Calculated properties

We ran DFT (r2SCAN) on stannite copper cadmium tin selenide (I-42m, tetragonal) and found that its temperature of fusion (T_fus) is 893.2 K. In experiments on it, the melting point is 782 °C (tetragonal, incongruent).
When rutile magnesium fluoride (P42/mnm, tetragonal) (external pressure of 2.5 GPa) is calculated with DFT (r2SCAN), the temperature of fusion (T_fus) is 1716 K. In the lab, MgF2 (sellaite, P42/mnm) at ambient pressure shows a melting point of 1263 °C.
We ran DFT (r2SCAN) on CsCl-type cesium bromide (external pressure of 2 GPa) and found that its temperature of fusion (T_fus) is 1500 K. As measured, CsBr (simple cubic, Pm-3m) at ambient pressure has a melting point of 636 °C, or 909 K.
When NaI (Fm-3m) (at 1.5 GPa) is calculated with DFT (r2SCAN), the temperature of fusion (T_fus) is 1187 K. In experiments on NaI (NaCl type, Fm-3m) at ambient pressure, the melting point is 933 K.
When rock salt magnesium oxide (external pressure of 3 GPa) is calculated with DFT (r2SCAN), the temperature of fusion (T_fus) is 3442 K. In experiments on MgO (Fm-3m) at ambient pressure, the melting point is 2800 °C (approximate).
We ran DFT (r2SCAN) on α-Sn (Fd-3m) and found that its temperature of fusion (T_fus) is 771.6 K. Measurements on Sn (body centred tetragonal) find a melting point of 232 °C.
We ran DFT (r2SCAN) on CsCl-type cesium iodide (Pm-3m, cubic) and found that its temperature of fusion (T_fus) is 681.1 K. In experiments on it, the melting point is 621 °C (simple cubic).
When chalcopyrite cadmium tin arsenide is calculated with DFT-PBEsol, the temperature of fusion (T_fus) is 611.9 K. In experiments on it, the melting point is 595 °C.
We ran DFT (r2SCAN) on gallium antimonide-I and found that its temperature of fusion (T_fus) is 1083 K. When it is measured, the melting point is 985 K.
We ran DFT (r2SCAN) on NaBiS2 (sodium bismuth sulfide) (R-3m, rhombohedral) and found that its temperature of fusion (T_fus) is 1206 K.
When LiF (lithium fluoride) (Fm-3m, cubic) is calculated with DFT (r2SCAN), the temperature of fusion (T_fus) is 1161 K. As measured, LiF (Fm-3m) has a melting point of 848 °C (rock-salt).
When chalcopyrite lithium aluminum telluride is calculated with DFT (r2SCAN), the temperature of fusion (T_fus) is 1110 K.